- pyrochlore Bi₂Ti₂O₇: r2SCAN volume per atom 12.5 Å³ per atom
- Ti8W2Os (C2/m), no spin: r2SCAN volume per atom 16.2 Å³ per atom
- orthorhombic PdGe: PBEsol volume per atom 15.8 Å³ per atom [experimental value: volume = 15.75 Å³/atom (diffraction)]
- AgAsS₂ (R3̄): r2SCAN+rVV10 volume per atom 21.2 Å³ per atom [experimental value: volume = 21.44 Å³/atom (diffraction)]
- La₂MgAl₇ (P4̄m2): r2SCAN+rVV10 volume per atom 21.7 Å³ per atom
- Ba2CoZr3F20 (P1): PBE0 volume per atom 15.2 Å³ per atom
- NiRu2Al3 (Cmmm): r2SCAN volume per atom 12.8 Å³ per atom
- orthorhombic Cr₂B: r2SCAN volume per atom 9.4 Å³ per atom [experimental value: Cr2B (I4/mcm): volume = 9.67 Å³/atom (diffraction)]
- cubic BaZrO₃: HSE06 volume per atom 14.7 Å³ per atom [experimental value: volume = 14.73 Å³/atom (diffraction)]
- SrAl₂As₂O₇ (R32): r2SCAN volume per atom 15.4 Å³ per atom
- In₅P₃Te₃ (P222₁): r2SCAN+rVV10 volume per atom 30.0 Å³ per atom
- AgScTe₂ (P4̄2₁m): r2SCAN+rVV10 volume per atom 26.5 Å³ per atom
- Ca3Ir(CN)3 (P63/m): r2SCAN volume per atom 16.1 Å³ per atom
- Er2CuSb4 (P-4m2): r2SCAN volume per atom 24.7 Å³ per atom
- GaV₃O₉ (C2/c): HSE06 volume per atom 15.2 Å³ per atom
- SrMg₄Pd (Cmcm): r2SCAN volume per atom 25.1 Å³ per atom
- Sr₇Mn₄InSb₄O₂₄ (P1): HSE06 volume per atom 12.5 Å³ per atom
- K₂Pt(CN)₆ (P3̄1m): r2SCAN+rVV10 volume per atom 20.7 Å³ per atom [experimental value: volume = 21.02 Å³/atom (296 K, diffraction)]
- PtMo₇Se₁₆ (P1): r2SCAN+rVV10 volume per atom 21.1 Å³ per atom
- TiTaSe₄ (P2/m): r2SCAN+rVV10 volume per atom 22.2 Å³ per atom
- ZnMoTeO₆ (P2₁2₁2): r2SCAN+D4 volume per atom 13.2 Å³ per atom [experimental value: volume = 13.16 Å³/atom (293 K, diffraction)]
- CdAlPSe (R3m): r2SCAN volume per atom 24.0 Å³ per atom
- C2HN7O6 (P21/c): r2SCAN+rVV10 volume per atom 11.4 Å³ per atom [experimental value: volume = 11.85 Å³/atom (100 K, diffraction)]
- ErPdGa (Pnma): r2SCAN volume per atom 19.0 Å³ per atom
- LuBiO₃ (R3c): HSE06 volume per atom 15.7 Å³ per atom
- ScAl₂Ge₂ (P3̄m1): r2SCAN volume per atom 19.2 Å³ per atom
- Cs₂SnAs₂Se₉ (P2₁): r2SCAN+rVV10 volume per atom 31.0 Å³ per atom [experimental value: volume = 31.02 Å³/atom (296 K, diffraction)]
- MgGa₂SnAs₄ (I4̄2m): r2SCAN+rVV10 volume per atom 24.8 Å³ per atom
- Nb₃B₂ (P4/mbm): LDA volume per atom 12.2 Å³ per atom
- LaAsTe (Pnma): r2SCAN+rVV10 volume per atom 28.5 Å³ per atom [experimental value: volume = 28.05 Å³/atom (153 K, diffraction)]
- CaIn₂O₄ (Fd3̄m): r2SCANh volume per atom 14.2 Å³ per atom
- LaPdCuSi₂ (I4̄m2): r2SCAN volume per atom 17.7 Å³ per atom